DFT results

Formula; Symmetry; Case; Functional; Remark; Result; experiment
gallium-doped wurtzite Al0.75Sc0.25N (33.3% of cation sites); -; stress-free, Al20Ga16Sc12N48 SQS supercell, one configuration; r²SCAN+rVV10; the same calculation in HSE06 missed its lab check; calculated bandgap (counting any defect levels) 3.65 eV; -
polar o-phase HfO2 with Zr replacing 75% of the cations plane by plane, in adjacent cation planes normal to its a axis; -; Zr24Hf8O64 cell at its equilibrium lattice parameters; HSE06 on r²SCAN+rVV10 geometries; -; calculated bandgap (counting any defect levels) 5.61 eV; -
silicon-doped ZrO2, monoclinic P21/c polymorph, 6.25% cation-site doping; -; film constrained in plane to the (001) net of the polar phase, biaxially strained by +1%, own lowest-energy orientation, alloy modeled by one Zr30Si2O64 SQS; PBEsol; not checked against measurements; calculated bandgap (counting any defect levels) 3.79 eV; -
tetragonal ZrO2 (P42/nmc) with cation sites 3.12% occupied by Si and O sites 3.12% vacant, uncompensated; -; stress-free, Zr31SiO62 SQS supercell, one configuration; HSE06 on r²SCAN+rVV10 geometries; not checked against measurements; calculated bandgap (counting any defect levels) 2.09 eV; -
Ge-doped polar orthorhombic ZrO2 (Pca2₁) with Ge on 6.25% of cation sites; -; (111) film, -2% epitaxial strain, one Zr30Ge2O64 SQS supercell; HSE06 on r²SCAN+rVV10 geometries; not checked against measurements; calculated bandgap (counting any defect levels) 5.44 eV; -
Y,Sc-codoped m-HfO2 (P21/c), 3.12% Y and 3.12% Sc per cation site, compensating V_O on 1.56% of O sites; -; stress-free, Hf30YScO63 SQS supercell, one configuration; r2SCAN; not checked against measurements; calculated bandgap (counting any defect levels) 4.12 eV; -
vacancy-compensated Mg-doped Pca2₁ Hf0.5Zr0.5O2, Mg on 3.12% of cation sites and vacancies on 1.56% of O sites; -; (111) film, +2% epitaxial strain, one Zr16Hf15MgO63 SQS supercell; PBEsol; not checked against measurements; calculated bandgap (counting any defect levels) 3.66 eV; -
(110) 180° domain wall in tetragonal PbTiO3; -; with a and b clamped to SrTiO3; r²SCAN+rVV10; not checked against measurements; "calculated bandgap (of a single domain, on the supercell's k-mesh) 2.03 eV; calculated bandgap (with the walls, on the supercell's k-mesh) 2.06 eV; valence band maximum relative to that of a single domain -0.04 eV; conduction band minimum relative to that of a single domain -0.01 eV"; -
t-phase HfO2 (P42/nmc) with 12.5% Sm (cation-site basis) and 3.12% compensating O vacancies (O-site basis); -; stress-free, Hf28Sm4O62 SQS supercell, one configuration; HSE06 on r²SCAN+rVV10 geometries; "not checked against measurements; the tetragonal cell is distorted, and is tetragonal only on average; nearer to cubic than to tetragonal; 4f levels left out"; calculated bandgap (counting any defect levels) 5.96 eV; -
Ce-doped polar orthorhombic Hf0.5Zr0.5O2 (Pca2₁) with Ce on 25% of cation sites; -; zero pressure, single Hf12Zr12Ce8O64 SQS realization, lowest switching path found with all atoms free to move independently, 32 f.u.; HSE06 on r²SCAN+rVV10 geometries; the saddle is unconfirmed; calculated bandgap (at the transition state) 3.84 eV; -
rutile-type TiO2; -; (110) film clamped to the lattice of IrO2, space group Cmm2; HSE06 on r²SCAN+rVV10 geometries; not checked against measurements; calculated bandgap 3.68 eV; -
GeO2; I41/amd; -; DD-PBE0 on r²SCAN+rVV10 geometries; -; calculated bandgap 5.30 eV; GeO2 (rutile, P42/mnm): band gap 4.68 eV (10 K, optical absorption)
1L-WS2/1L-MoS2/1L-WS2 (AbA CaC AcA from the bottom); -; bottom-up stacking notation, uppercase anions, strained into a commensurate 1×1 cell; HSE06 on r²SCAN+rVV10 geometries; not checked against measurements; calculated bandgap 1.50 eV; -
polar orthorhombic (Pca21) HfO2 with Ca on 3.12% of the cation sites and compensating vacancies on 1.56% of the O sites; -; (001) film at +3% biaxial strain, one quasi-random Hf31CaO63 cell; r²SCAN+rVV10; not checked against measurements; calculated bandgap (counting any defect levels) 3.97 eV; -
monoclinic (P21/c) HfO2 with Cd on 6.25% of the cation sites and compensating vacancies on 3.12% of the O sites; -; stress-free, one quasi-random Hf30Cd2O62 cell; HSE06 on r²SCAN+rVV10 geometries; not checked against measurements; calculated bandgap (counting any defect levels) 4.76 eV; -
12.5 cat.% La-doped tetragonal (P42/nmc) ZrO2 with charge-compensating vacancies on 3.12% of the oxygen sites and the dopants filling consecutive cation planes perpendicular to the c axis of the polar phase; -; Zr28La4O62 cell at its equilibrium lattice parameters; HSE06 on r²SCAN+rVV10 geometries; "not checked against measurements; the tetragonal cell is distorted, and is tetragonal only on average"; calculated bandgap (counting any defect levels) 5.35 eV; -